Calculated properties

[RPBE] C3 Cr7 in Pnma, #62: magnetic moment = 0.00 μB/atom
[r²SCAN+D3] hexagonal Mn3Ge in P63/mmc: magnetic moment = 0.64 μB/atom; vs measured: Mn3Ge (D0_22, I4/mmm): saturation moment per atom 0.23 μB (298 K, composition Mn3.4Ge)
[HSEsol] AlV4S8 in F-43m: magnetic moment = 0.54 μB/atom
[r²SCANh] Eu3S4 in I-43d: magnetic moment = 2.71 μB/atom
[hybrid DFT (HSE06)] L21 Ni₂HfAl: magnetic moment = 0.15 μB/atom
[HSEsol] siderite (FeCO₃) (remark: in its own antiferromagnetic order): magnetic moment = 0.00 μB/atom
[DFT (LDA)] cubic Laves phase HfMo₂: magnetic moment = 0.00 μB/atom
[PBE+D3] B1 Fe2 O12 P3 in P6₃/m, #176 (remark: D3 may have made this false; in its own antiferromagnetic order): magnetic moment = 0.00 μB/atom
[OFR2] Ce1 P2 S7 Tl2 in P2₁/c, #14 (remark: in its own antiferromagnetic order): magnetic moment = 0.00 μB/atom
[hybrid DFT (HSE06)] NbFeSb in F-43m: magnetic moment = 0.00 μB/atom
[r²SCAN+D3] hexagonal Pd₂Si: magnetic moment = 0.00 μB/atom
[r²SCAN0] orthorhombic TbMnO₃ (remark: in its own antiferromagnetic order; 4f moments left out): magnetic moment = 0.00 μB/atom
[DFT (PBEsol)] Co2 Na7 O6 in C2/c, #15 (remark: in its own antiferromagnetic order): magnetic moment = 0.00 μB/atom
[MS2] hcp Dy in P6₃/mmc, #194 (remark: 4f moments left out): magnetic moment = 0.00 μB/atom; vs measured: saturation moment per atom 10.2 μB (extrapolated to 0 K)
[PBE+U] Ba3 Cr2 O8 in R3̄m, #166: magnetic moment = 0.15 μB/atom
[SCAN] K₂Mn(SO₄)₂·2H₂O in P1̄, #2 (remark: in its own antiferromagnetic order): magnetic moment = 0.00 μB/atom
[BLYP] Co1 Fe2 Ga1 in F4̄3m, #216: magnetic moment = 1.36 μB/atom; vs measured: Co1 Fe2 Ga1 (L2_1, Fm-3m): saturation moment per atom 1.27 μB
[BEEF-vdW] cubic GaV₄S₈: magnetic moment = 0.38 μB/atom; vs measured: saturation moment per atom 0.062 μB
[HSE06+D3] Eu1 Ge3 Ir1 in I4mm, #107: magnetic moment = 1.38 μB/atom; vs measured: saturation moment per atom 1.4 μB (single crystal, in a saturating field, high-field magnetization)
[r²SCAN+D4] GdCd4O(BO3)3 in Cm (remark: in its own antiferromagnetic order): magnetic moment = 0.00 μB/atom
[HSEsol] TaMn2 in P63/mmc (remark: in its own antiferromagnetic order): magnetic moment = 0.00 μB/atom
[HSEsol] rock-salt UO: magnetic moment = 1.08 μB/atom
[PBE+D3] Cl2 Mo1 O1 in C2/m, #12: magnetic moment = 0.00 μB/atom
[AM05] TaCl3 in C2/m (remark: it relaxed far from the starting structure): magnetic moment = 0.00 μB/atom